First-principles data

Within DFT (PBEsol), BaLaAuTe3 (space group Cmcm, #63) is found to have a calculated minimum direct band gap of 0.994 eV.
Within DFT (PBEsol), Ga2Al2As3Sb (space group Fmm2, #42) (remark: without LO-TO splitting) is found to have a top zone-centre optical mode of 356 cm-1.
sulvanite-type copper vanadium telluride was studied in HSE06 hybrid DFT, where its calculated E_gap equals 1.17 eV.
Within HSE06 hybrid DFT, In4GaAs5 (space group I-4, #82) is found to have a CBM effective mass of 0.03 m_e.
Within r2SCAN+SOC, W2NbCN2 (space group Imm2, #44) (on the lattice of Ta2NbCN2) is found to have a density of states N(E) averaged over approximately EF ± 0.4 eV of 0.357 states/eV per atom.
TiAu2 (space group I4/mmm) (-1.2% biaxial strain in the (100) plane) was studied in HSE06 hybrid DFT, where its average volume per atom equals 16.9 Å^3/atom. Measurements on unstrained TiAu2 (I4/mmm) find a volume of 16.74 Å³/atom (diffraction).
Within r2SCAN meta-GGA, InAl2SbAs2 (space group Immm, #71) is found to have a density of states N(E) averaged over approximately EF ± 0.2 eV of 0.419 states/eV per atom.
Within PET-OMat-S (machine-learned potential), ZrW2C (space group P63/mmc, #194) is found to have a formation energy per atom of 0.02 eV per atom.
Within PET-OMat-S (machine-learned potential), Cu2InAlSe4 (space group I-42m, #121) is found to have a Hill-averaged shear modulus GH of 23.75 GPa, a polycrystalline Young's modulus (Hill) of 62.79 GPa, an elastic modulus C11 of 78.40 GPa, an elastic modulus C12 of 51.00 GPa, an elastic modulus C13 of 48.16 GPa and an elastic modulus C33 of 77.00 GPa.
Within r2SCAN meta-GGA, Cs3AuI2 (space group I4/mmm, #139) is found to have a formation energy per atom of -1.36 eV per atom.
Within LAK, HfNiCuSi2 (space group I-4m2) (remark: doubtful: it includes the strain energy of another functional's geometry) is found to have a formation energy per atom of -0.52 eV per atom.
Ru2CuNi (space group Pmm2, #25) was studied in rSCAN (remark: doubtful: it includes the strain energy of another functional's geometry), where its formation energy per atom equals 0.15 eV per atom.
Mo2Cu3Ag3 (space group Amm2, #38) (on the lattice of Mo2Ru3Ag3) was studied in r2SCAN+SOC, where its density of states N(E) averaged over approximately EF ± 0.2 eV equals 0.896 states/eV per atom.
TiWSSe3 (space group P3m1, #156) was studied in GFN1-xTB (tight binding) (remark: doubtful: it relaxed to a cell whose proportions differ from the given one's by over 8%), where its average volume per atom equals 17.7 Å^3/atom.
TaIrRhAl (space group I-4m2, #119) was studied in PET-OMAD-S (machine-learned potential) (remark: without LO-TO splitting), where its top zone-centre optical mode equals 314 cm-1.
Au2In2SnSb (space group R3m) was studied in DFT (PBEsol), where its density of states N(E) averaged over approximately EF ± 0.2 eV equals 0.336 states/eV per atom.